DFT results

Within r2SCAN meta-GGA, Nb3WRh4Ni8 (I4/mmm) is found to have a calculated band gap of 0.0 eV. U2Pd2In (P4/mbm) was studied in SOGGA, where its calculated band gap equals 0.0 eV. In the lab, it shows a band gap of 0 eV (a metal, no gap). A two-dimensional structure of 4H-AgI (4 monolayers) was studied in r2SCAN meta-GGA, where its calculated band gap equals 2.1 eV. Experimentally, bulk AgI (phase not stated) has a band gap of 2.9 eV (298 K, direct). Within optPBE-vdW, Mn6Fe5Ge (Cmmm) is found to have a calculated band gap of 0.0 eV. V2MnSn3Si3 (C2) was studied in DFT (PBEsol), where its calculated band gap equals 0.0 eV. Po(10-10) (R-3m) (9.6 Å thick layer) was studied in HSE06 hybrid DFT, where its calculated band gap equals 0.0 eV. Experimentally, bulk Po (β, simple rhombohedral, R-3m) has a band gap of 0 eV (metallic, no gap). Within HISS+SOC, La2WO6 (Pmn2_1) is found to have a calculated band gap of 5.1 eV. Within rSCAN, ScAgS2 (P3m1) is found to have a calculated band gap of 1.9 eV. Within DFT (PBEsol), Zr3NbBi(001) (C2/m) (11.0 Å thick layer) is found to have a calculated band gap of 0.0 eV. Within HSE06 hybrid DFT, ScZrInGa (P4mm) is found to have a calculated band gap of 0.0 eV. Within revTPSS, Cu4NiAgAl6 (I4/mmm) is found to have a calculated band gap of 0.0 eV. Ag4Zn(110) (C2/m) (10.2 Å thick layer) was studied in r2SCAN meta-GGA, where its calculated band gap equals 0.0 eV. Within DFT (PBEsol), CrFeCoGa(110) (F-43m) (6.0 Å thick layer) (remark: doubtful) is found to have a calculated band gap of 0.0 eV. Within HSE06 hybrid DFT, Mg4NiCu (P4/mcc) is found to have a calculated band gap of 0.0 eV. Within DFT-LDA, Ba2N6BrCl (Pm) is found to have a calculated band gap of 4.0 eV. Within BLYP, MoW3Pt4 (Fmm2) is found to have a calculated band gap of 0.0 eV. Ca5MgTeS5 (Cm) was studied in SG4, where its calculated band gap equals 2.0 eV. Cs2TaBr6(110) (Fm-3m) (7.5 Å thick layer) was studied in HSE06 hybrid DFT, where its calculated band gap equals 0.0 eV. Within TPSS, NiAs-type TiS is found to have a calculated band gap of 0.0 eV. Within HSE06 hybrid DFT, the (110) surface of HfZrMoIr (F-43m) (11.5 Å film) is found to have a calculated band gap of 0.0 eV. Within DFT-LDA, NbVO5 (P4/nmm) is found to have a calculated band gap of 1.7 eV. PdCu5(100) (Cmmm) (5.5 Å thick layer) was studied in r2SCAN meta-GGA, where its calculated band gap equals 0.0 eV. CaCoTeO5 (C2/c) was studied in PBEsol+DMFT, where its calculated band gap equals 2.5 eV. Hf2ReS3Se2Te (Cm) was studied in DFT (PBEsol), where its calculated band gap equals 0.0 eV.